First-principles data

With HSE06 hybrid DFT, we obtain for beta-CuGaO2 (-0.8% (010) biaxial strain) a lattice parameter a of 5.380 Å, a b-axis lattice constant of 6.649 Å, a lattice parameter c of 5.327 Å, a theoretical density of 5.761 g/cm³, a mean nearest-neighbour distance of 1.891 Å and a shortest Cu–neighbor distance in the first coordination shell of 2.036 Å. As measured, CuGaO2 (Pna21) has a = 5.46, b = 6.61, c = 5.274 Å (293 K, synchrotron powder X-ray diffraction, on the paper's own axes). As measured, unstrained CuGaO2 (R-3m) has a density of 6.034 g/cm³ (X-ray).

With r2SCAN meta-GGA, we obtain for the V-Ni compound V7Ni (I4/mmm) a lattice parameter a of 4.166 Å, a lattice parameter c of 11.85 Å, a theoretical density of 6.702 g/cm³ and a mean nearest-neighbour distance of 2.533 Å.

Calculations on Co4PdPt3 (Cm) with DFT (PBEsol) yield a lattice parameter a of 5.302 Å, a b-axis lattice constant of 8.025 Å, a lattice parameter c of 5.021 Å, a theoretical density of 14.95 g/cm³, a mean nearest-neighbour distance of 2.466 Å and a conventional unit cell angle β of 105.3 degrees.

Calculations on manganese copper germanide (Mn5CuGe2) (Amm2) (under uniaxial strain of -2% in the [010] direction) with r2SCAN meta-GGA yield a lattice parameter a of 4.435 Å, a b-axis lattice constant of 5.253 Å, a lattice parameter c of 9.438 Å, a theoretical density of 7.304 g/cm³, a mean nearest-neighbour distance of 2.618 Å and a shortest Ge–neighbor distance in the first coordination shell of 2.626 Å.

With r2SCAN meta-GGA, we obtain for Cs6TaNbPo8 (P-43m) a lattice parameter a of 9.387 Å, a theoretical density of 5.507 g/cm³ and a mean nearest-neighbour distance of 3.132 Å.

Calculations on the La-Mg-Lu compound La3Mg4Lu (P4/mmm) (+2.25% (001) biaxial strain) with r2SCAN meta-GGA yield a lattice parameter a of 3.972 Å, a lattice parameter c of 15.41 Å, a theoretical density of 4.705 g/cm³, a mean nearest-neighbour distance of 3.380 Å, a shortest La–neighbor distance in the first coordination shell of 3.439 Å and a longest La bond length in the first coordination shell of 3.972 Å.

Calculations on As3BIn4Sb2 (R3m) with r2SCAN meta-GGA yield a lattice parameter a of 4.265 Å, a lattice parameter c of 52.92 Å, a theoretical density of 5.607 g/cm³, a mean nearest-neighbour distance of 2.550 Å, a shortest Sb–neighbor distance in the first coordination shell of 2.284 Å and a longest Sb bond length in the first coordination shell of 2.843 Å.

Calculations on Li5PS (P4/mmm) with HSE06 hybrid DFT yield a lattice parameter a of 4.045 Å, a lattice parameter c of 5.963 Å, a theoretical density of 1.663 g/cm³ and a mean nearest-neighbour distance of 2.484 Å.